{"compound": "MoCoP2", "space_group": "P-3m1", "method": "MACE-MPA-0 (machine-learned potential)", "compression modulus [GPa]": 229}
{"compound": "In2Al4NP5", "space_group": "Cm", "method": "PET-OMat-S (machine-learned potential)", "compression modulus [GPa]": 77}
{"compound": "In2AuP3", "space_group": "P3m1", "method": "PET-OMAD-S (machine-learned potential)", "compression modulus [GPa]": 74}
{"compound": "Al2PAs", "space_group": "P-4m2, tetragonal", "method": "DFT (LDA)", "compression modulus [GPa]": 80}
{"compound": "HfWTi2Si4", "space_group": "Pm, monoclinic", "method": "SevenNet-l3i5 (machine-learned potential)", "compression modulus [GPa]": 172}
{"compound": "Ga2PSb", "space_group": "P-4m2, tetragonal", "method": "SevenNet-l3i5 (machine-learned potential)", "compression modulus [GPa]": 58}
{"compound": "β-cobalt aluminide", "method": "DFT-PBEsol", "compression modulus [GPa]": 194, "lab value": "bulk modulus = 162 GPa"}
{"compound": "L12 yttrium trialuminide", "method": "DFT-PBEsol", "compression modulus [GPa]": 81}
{"compound": "TiHf2NbO8", "space_group": "Cmm2, orthorhombic", "method": "PET-OMat-S (machine-learned potential)", "compression modulus [GPa]": 208}
{"compound": "Cu7Zn", "space_group": "P2/m, monoclinic", "method": "PET-OMAD-S (machine-learned potential)", "compression modulus [GPa]": 145}
{"compound": "La3FeAl2O9", "space_group": "P4/mmm", "method": "PET-OMat-S (machine-learned potential)", "compression modulus [GPa]": 156}
{"compound": "hcp silver", "method": "GFN1-xTB (tight binding)", "compression modulus [GPa]": 113, "lab value": "Ag (fcc, Fm-3m): bulk modulus = 100.7 GPa"}
{"compound": "rutile (titanium dioxide)", "method": "DFT-PBEsol", "compression modulus [GPa]": 226, "lab value": "bulk modulus = 222 GPa (rutile, 298 K)"}
{"compound": "TaNbW2", "space_group": "F-43m", "method": "DFT-PBE", "compression modulus [GPa]": 243}
{"compound": "germanium", "space_group": "Pm-3m, cubic", "system": "10 GPa", "method": "DFT-PBEsol", "compression modulus [GPa]": 125, "lab value": "Ge (Fd-3m) at ambient pressure: bulk modulus = 77.2 GPa (isothermal)"}
{"compound": "BaAl4Si3", "space_group": "P4/mmm, tetragonal", "method": "DFT-PBE", "compression modulus [GPa]": 45}
{"compound": "Na2MgZn", "space_group": "P63/mmc", "method": "DFT (LDA)", "compression modulus [GPa]": 23}
{"compound": "In3Al5P8", "space_group": "P3m1", "method": "PET-MAD-S 1.6 (machine-learned potential)", "compression modulus [GPa]": 75}
{"compound": "Ti3Co3Ge2Si", "space_group": "P-62m, hexagonal", "method": "MACE-MPA-0 (machine-learned potential)", "compression modulus [GPa]": 182}
{"compound": "GdRu4Ga8", "space_group": "I4/mmm, tetragonal", "method": "PET-OMat-S (machine-learned potential)", "compression modulus [GPa]": 128}
{"compound": "alpha-tantalum", "method": "DFT-PBEsol", "compression modulus [GPa]": 212, "lab value": "bulk modulus = 200 GPa"}
{"compound": "zinc metasilicate", "space_group": "Imm2, orthorhombic", "system": "input structure: Imm2", "method": "MACE-MPA-0 (machine-learned potential)", "compression modulus [GPa]": 194, "lab value": "ZnSiO3 (ilmenite): bulk modulus = 216 GPa (K' assumed 4, static compression XRD)"}
{"compound": "Li6ZnCl8", "space_group": "Fm-3m, cubic", "method": "SevenNet-0 (machine-learned potential)", "compression modulus [GPa]": 33}
{"compound": "TlAlPAs", "space_group": "R3m, rhombohedral", "method": "PET-OMAD-S (machine-learned potential)", "compression modulus [GPa]": 61}
{"compound": "Mg2ZrO4", "space_group": "Imma, orthorhombic", "method": "MACE-MPA-0 (machine-learned potential)", "compression modulus [GPa]": 140}
{"compound": "MgCdZn2Se4", "space_group": "Pm, monoclinic", "method": "MACE-MPA-0+D3(BJ) (machine-learned potential)", "compression modulus [GPa]": 54}
{"compound": "SrVP2", "space_group": "I4/mmm", "method": "DFT-PBEsol", "compression modulus [GPa]": 84}
{"compound": "Cd3BeS2Se2", "space_group": "Cmm2", "method": "DFT-PBEsol", "compression modulus [GPa]": 63}
{"compound": "B2 ScRu", "space_group": "Pm-3m", "method": "DFT-PBE", "compression modulus [GPa]": 144}
{"compound": "ZnPb", "space_group": "Pm-3m, cubic", "method": "PET-OMAD-S (machine-learned potential)", "compression modulus [GPa]": 45}
{"compound": "α-PbO2-type tin dioxide", "method": "PET-OMat-S (machine-learned potential)", "compression modulus [GPa]": 167, "lab value": "bulk modulus = 208 GPa (powder, X-ray diffraction in a diamond anvil cell)"}
{"compound": "Sr2CdTeO6", "space_group": "C2/m, monoclinic", "method": "SevenNet-0+D3(BJ) (machine-learned potential)", "compression modulus [GPa]": 114}